First-principles data

| Formula | Space group | System | Functional | Remark | Result | measured |
|---|---|---|---|---|---|---|
| NiO$_{4}$SrY | I4mm | - | DFT-r2SCAN | - | density 5.89 g/cm³; cohesive energy 5.78 eV/atom; states at Fermi level 0.083 per eV per atom | - |
| CsRbLuGaO4 | I-4 | - | r2SCANh | - | volume 19 Å³ per atom | - |
| N$_{2}$W | Fd$\bar{3}$m | - | DFT-HSE06 | - | volume 25 Å³ per atom | N2W (R-3m): volume 13.18 Å³/atom (diffraction) |
| Cu7Be6 | R-3m | (01-12) surface | DFT-r2SCAN | - | surface energy 2.1 J/m² | - |
| BeMn$_{2}$Ni | P4/nmm | - | r2SCAN, at 300 K with vibrations | - | volume at 300 K with vibrations by r2SCAN 11.74 Å³ per atom | - |
| HfZr7N8 | Fm-3m | - | DFT-r2SCAN | - | magnetic moment 0.0 μB per atom | - |
| AsInSe$_{3}$ | C2/m | - | r2SCAN+rVV10 | - | bulk modulus 30 GPa | - |
| rhombohedral BN | - | carriers: holes | PBEsol, with HSE06's band energies | - | size of the Seebeck coefficient with 10¹⁸ holes per cm³, by that model 660 μV/K; holes' density-of-states mass on HSE06's bands 5.93 mₑ | - |
| F$_{6}$MgMnNa$_{2}$ | P2$_{1}$/c | - | r2SCAN+U | - | formation energy -3.2 eV per atom | - |
| BaLa2Se4 | I-42d | - | DFT-HSE06 | with a line 96% as strong at 149 cm⁻¹ | frequency of the strongest infrared line in HSE06 123 cm⁻¹ | - |
| Rb2Hf3O6(O2) | P-1 | - | HSE06, of the electrons alone, at long wavelengths | - | refractive index 1.740; birefringence 0.204 | - |
| BaCN$_{2}$ | Pnma | - | DD-r2SCANH with spin-orbit coupling | - | calculated band gap 5.8 eV | - |
| Mg$_{3}$N$_{2}$ | R3m | - | DFT-HSE06 | - | calculated least direct gap 2.32 eV | Mg3N2 (anti-bixbyite, Ia-3): band gap 2.8 eV |
| Hg2As3P | P21 | - | DFT-r2SCAN | - | magnetic moment 0.0 μB per atom | - |
| Cs$_{4}$Pb$_{3}$Sn | P$\bar{4}$3n | temperature: 300 | Boltzmann equation in PET-MAD, on a structure that the potential relaxed and DFT didn't | - | mean lattice thermal conductivity at 300 K by the Boltzmann equation in a learned potential 0.20 W/(m K); lattice thermal conductivity in its best direction at 300 K by the Boltzmann equation in a learned potential 0.20 W/(m K); lattice thermal conductivity in its worst direction at 300 K by the Boltzmann equation in a learned potential 0.20 W/(m K); ratio of the best direction's lattice thermal conductivity to the worst's at 300 K by the Boltzmann equation in a learned potential 1.00; mean lattice thermal conductivity with one isotope of each element at 300 K by the Boltzmann equation in a learned potential 0.20 W/(m K); mean width of the phonons, as a share of their frequency, at 300 K by the Boltzmann equation in a learned potential 5.70 % | - |
| O$_{6}$RhSbSn | Pc | - | DFT-r2SCAN | - | lattice thermal conductivity along a at 300 K by the Boltzmann equation in r2SCAN 23.26 W/(m K); lattice thermal conductivity along b at 300 K by the Boltzmann equation in r2SCAN 24.38 W/(m K); lattice thermal conductivity along c at 300 K by the Boltzmann equation in r2SCAN 21.63 W/(m K); free path beyond which half of the heat is carried at 300 K by the Boltzmann equation in r2SCAN 164.5 nm; mean lattice thermal conductivity with one isotope of each element at 300 K by the Boltzmann equation in r2SCAN 23.68 W/(m K); share of the heat-carrying phonons' scattering that is by four-phonon collisions at 300 K by the Boltzmann equation in r2SCAN 2.1 % | - |
| As$_{3}$B$_{21}$BeSi$_{3}$ | P1 | (12$\bar{1}$) slab | r2SCAN+rVV10 | may be polar | surface energy 2.8 J/m² | - |
| BaF$_{4}$Sr | P4/mmm | - | DFT-r2SCAN | - | formation energy -4.2 eV per atom | - |
| As$_{3}$Ge$_{2}$Sb | Pbam | gap: G0W0, wavelength: 365, period: 100, width: 30, height: 150 | r2SCAN+rVV10 with the gap of G0W0@r2SCAN, with independent particles | - | film's refractive index n at 365 nm 4.11; film's extinction coefficient k at 365 nm 2.48 | - |
| SnGe2Si | I-42d | - | DFT-r2SCAN | - | bulk modulus 68 GPa | - |
| Ba$_{2}$La$_{2}$Nb$_{2}$O$_{12}$Ti | R$\bar{3}$ | (0001) slab | DFT-r2SCAN | - | ionization energy 4.7 eV | - |
| Be$_{2}$Cu | I4/mmm | - | DFT-r2SCAN | - | shear modulus 95 GPa; Young's modulus 235 GPa | - |
| Ge3Sb4Te3 | R3m | - | r2SCAN+rVV10 | - | shear modulus 24 GPa; Young's modulus 57 GPa | - |
| SnAs2 | C2/m | - | DFT-HSE06 | without spin-orbit coupling | calculated band gap 0.1 eV | - |
| Cs$_{3}$AlCH$_{2}$Te$_{2}$ | Pbca | temperature: 300 | Boltzmann equation in r2SCAN | - | mean width of the phonons, as a share of their frequency, in r2SCAN at 300 K 15.4 % | - |
| CdCu$_{4}$O$_{8}$Zn | P2/c | - | strained cells' stresses (r2SCAN) | - | longitudinal modulus, as AMSET was given it 223 GPa | - |
| C$_{2}$F$_{6}$N$_{2}$O$_{6}$Si | P$\bar{3}$m1 | - | r2SCAN+rVV10 | - | density 1.62 g/cm³; energy above competing phases 64 meV/atom; cohesive energy 4.71 eV/atom | - |
| TlMoS2 | P63/mmc | - | rev-vdW-DF2 | - | magnetic moment 0.0 μB per atom | - |
| LaNaPbTe$_{3}$ | Imm2 | temperature: 600, bands: hse06, carriers: holes, doping: 19 | derived from AMSET without the carriers' screening of phonons (r2SCAN's bands fitted to HSE06's, with spin-orbit coupling), and from the phonons' Boltzmann equation (r2SCAN+rVV10) | - | peak figure of merit with holes at 600 K for the lattice scaled from 300 K 0.65 | - |
| CaV4O10 | Pmm2 | - | r2SCAN+U | - | bulk modulus 61 GPa | - |
| columbite-type MnO$_{6}$V$_{2}$ | - | - | DFT-r2SCAN | - | formation energy -2.5 eV per atom | MnO6V2 (C2/m): formation enthalpy -477.9 kcal/mol (powder, 298.15 K, from the elements, solution calorimetry) |
| Bi$_{2}$CaO$_{9}$Ta$_{2}$ | C2/m | (110) slab | r2SCAN+rVV10 | - | surface energy 1.1 J/m² | - |